First-principles data

According to r2SCAN, monoclinic Li4P2O8·4H2O in P21/c, no. 14 has a mean atomic volume of 9.3 Å³/atom.
At the r2SCAN level, tetragonal Ni1 Pt9 Sn2 in P4/mmm, no. 123 shows a mean atomic volume of 15.7 Å³/atom.
At the r2SCAN level, NbSe4 in P4/mcc shows a mean atomic volume of 22.8 Å³/atom.
At the r2SCAN level, orthorhombic Hf3 Pt2 Sc1 in Pmc21, no. 26 shows a mean atomic volume of 20.2 Å³/atom.
At the r2SCAN level, tetragonal Fe1 Ga2 Pd9 in P4/mmm, no. 123 shows a mean atomic volume of 14.6 Å³/atom.
At the r2SCAN level, cubic Fe1 Li1 Pt6 in Fm-3m, no. 225 shows a mean atomic volume of 14.4 Å³/atom.
At the r2SCAN level, Mg8NiCu2 in C2/m shows a mean atomic volume of 18.1 Å³/atom.
At the r2SCAN level, tetragonal Ag8 P1 in I4/mmm, no. 139 shows a mean atomic volume of 17.1 Å³/atom.
At the r2SCAN level, monoclinic Au9 Y1 Zn3 in C2/m, no. 12 shows a mean atomic volume of 17.8 Å³/atom.
According to r2SCAN, tetragonal Au2 Ni1 Zn3 in P4/mmm, no. 123 has a mean atomic volume of 14.3 Å³/atom.
At the r2SCAN level, orthorhombic Al1 Co1 Pu1 in Amm2, no. 38 shows a mean atomic volume of 17.5 Å³/atom.
According to r2SCAN+rVV10, monoclinic Cl2 Pt1 Te1 in P21/m, no. 11 has a mean atomic volume of 25.3 Å³/atom.
According to r2SCAN+rVV10, orthorhombic Cs1 Pt1 Te3 U1 in Cmcm, no. 63 has a mean atomic volume of 33.6 Å³/atom.
According to r2SCAN, Ra2SrNpO6 in P21/c has a mean atomic volume of 17.8 Å³/atom.
According to r2SCAN, trigonal La7 Y2 in P-31m, no. 162 has a mean atomic volume of 37.5 Å³/atom.
According to r2SCAN, orthorhombic O4 Po1 Sr2 in Pbam, no. 55 has a mean atomic volume of 16.3 Å³/atom.
According to r2SCAN+rVV10, rhombohedral Br6 Ca1 Pb2 in R-3m, no. 166 has a mean atomic volume of 34.1 Å³/atom.
At the r2SCAN+U level, rhombohedral Ga1 O6 Sc2 V1 in R3, no. 146 shows a mean atomic volume of 10.7 Å³/atom.
According to r2SCAN+U, monoclinic Li3 Mn1 O6 Ru1 in C2, no. 5 has a mean atomic volume of 9.5 Å³/atom.
At the r2SCAN level, cubic Ni1 Sn2 in Fm-3m, no. 225 shows a mean atomic volume of 20.1 Å³/atom.
At the r2SCAN level, tetragonal C3 Ta1 Zr2 in I4/mmm, no. 139 shows a mean atomic volume of 12.3 Å³/atom.
At the r2SCAN level, orthorhombic La2 Mn3 Sn5 in Ibam, no. 72 shows a mean atomic volume of 24.3 Å³/atom.
At the r2SCAN+rVV10 level, monoclinic H1 P1 Se3 Tl1 in C2/m, no. 12 shows a mean atomic volume of 24.3 Å³/atom.
According to r2SCAN, tetragonal Bi1 La2 Pd4 Sn3 in P-4m2, no. 115 has a mean atomic volume of 23.4 Å³/atom.
According to r2SCAN+rVV10, monoclinic F1 N1 O2 in P21/c, no. 14 has a mean atomic volume of 13.1 Å³/atom.
At the r2SCAN level, tetragonal Ga1 Mn2 Ta1 in P4/mmm, no. 123 shows a mean atomic volume of 14.7 Å³/atom.
At the r2SCAN+rVV10 level, trigonal Ag1 Br6 Hg1 U1 in P-31c, no. 163 shows a mean atomic volume of 30.8 Å³/atom.
At the r2SCAN level, LaInGe in P3m1 shows a mean atomic volume of 27.3 Å³/atom.
According to r2SCAN, tetragonal Ba1 Ge3 Zn4 in P4/mmm, no. 123 has a mean atomic volume of 20.0 Å³/atom.
In experiments on O2 Zr1 (P21/c), the volume is 11.74 Å³/atom (diffraction). At the r2SCAN level, orthorhombic O2 Zr1 in Pnma, no. 62 shows a mean atomic volume of 13.5 Å³/atom.
At the r2SCAN level, cubic Mn1 Ni4 Pt1 in F-43m, no. 216 shows a mean atomic volume of 12.0 Å³/atom.
At the r2SCAN+U level, triclinic Bi1 Cu1 F8 Na2 in P-1, no. 2 shows a mean atomic volume of 13.2 Å³/atom.